According to PBEsol, YGaAl2N4 (Cm) has a formation energy of -1.1 eV/atom.
According to rev-vdW-DF2, Mg2CdHg4Se7 (R3m) (remark: doubtful: it includes the strain energy of another functional's geometry) has a formation energy of -0.5 eV/atom.
At the rev-vdW-DF2 level, Mg2Zn3STe4 (R3m) (remark: doubtful: it includes the strain energy of another functional's geometry) shows a formation energy of -0.7 eV/atom.
According to PBEsol, Cd3HgSTe3 (Pm) has a formation energy of -0.3 eV/atom.
According to SevenNet-l3i5 (machine-learned potential), CaMgRh2O2 (Fmmm) (remark: doubtful: it relaxed to a cell whose proportions differ from the given one's by over 8%) has a formation energy of -1.0 eV/atom.
According to MS-PBEl, AgScSe2 (I-42d) has a formation energy of -1.0 eV/atom.
At the HSE06 level, CuAu2Ag6Sn3 (C2/m) shows a formation energy of 0.0 eV/atom.
According to rVV10, V2SnWS8 (Pmm2) has a formation energy of -0.7 eV/atom.
At the PBEsol level, Hf2Sn (Cmmm) shows a formation energy of -0.4 eV/atom.
At the r2SCAN+rVV10 level, ilmenite-type CaSnO3 shows a formation energy of -2.6 eV/atom.
According to PET-OMat-S (machine-learned potential), GeNb2GaSb2 (P-4m2) has a formation energy of -0.3 eV/atom.
According to vdW-DF2, Sc3Rh2Ag (P4/mmm) (remark: doubtful: it includes the strain energy of another functional's geometry) has a formation energy of -0.8 eV/atom.
According to OFR2, L12 AuAg3 (Pm-3m) has a formation energy of -0.1 eV/atom.
At the SCAN level, CaRu2As2 (I4/mmm) (remark: doubtful: it includes the strain energy of another functional's geometry) shows a formation energy of -0.8 eV/atom.
At the r2SCAN+rVV10 level, Ni2CuIn (P4/mmm) shows a formation energy of -0.1 eV/atom.
At the HSE06 level, TaWSe2Te2 (P3m1) (remark: doubtful: it includes the strain energy of another functional's geometry) shows a formation energy of -0.5 eV/atom.
At the PBEsol level, V3Cr2W7 (Immm) shows a formation energy of 0.0 eV/atom.
According to PBEsol, MgScZnSn (F-43m) has a formation energy of -0.3 eV/atom.
At the vdW-DF-C09 level, TiNi2Ga (P4/mmm) shows a formation energy of -0.4 eV/atom. In the lab, TiNi2Ga (Fm-3m) shows a formation enthalpy of -0.4405 eV/atom (298 K, direct reaction calorimetry).
According to r²SCAN, ZrVMo (Imma) has a formation energy of -0.1 eV/atom.
According to MS-B86bl, Pb4CdS3Se2 (R3m) has a formation energy of -0.4 eV/atom.
According to HSE06, WSTe (C2/m) (remark: doubtful: it includes the strain energy of another functional's geometry) has a formation energy of -0.2 eV/atom.
According to PBEsol, InB5P3Sb3 (P3m1) has a formation energy of 0.1 eV/atom.
At the N12 level, Li2SOH2 (Pmn21) shows a formation energy of -1.1 eV/atom.